First-principles data

- SiGe2N4 (I-42d), Sb substituting for Ge, 1 in 8: LAK net spin moment of the cell 1 μB, largest spin moment on one atom 0.198 μB
- ordered Hf₀.₅Zr₀.₅S₁.₅Te₀.₅ (Cm), nanosheet, thickness of 5 layers: r2SCAN+D3(BJ) (remark: doubtful) electron affinity 5.1 eV
- ferroelectric lithium metatantalate(11-20), 10.3 Å thick film: DFT-PBEsol calculated band gap 3.4 eV; vs observed: bulk LiTaO3 (R3c): band gap 4.5 eV (UV absorption edge)
- Cu₂CeSiGe (I4mm): DFT-PBE lattice constant a 4.124 Å, lattice constant c 10.02 Å, density 7.168 g/cm³, mean distance to the nearest neighbour 2.552 Å, shortest distance between two atoms 2.392 Å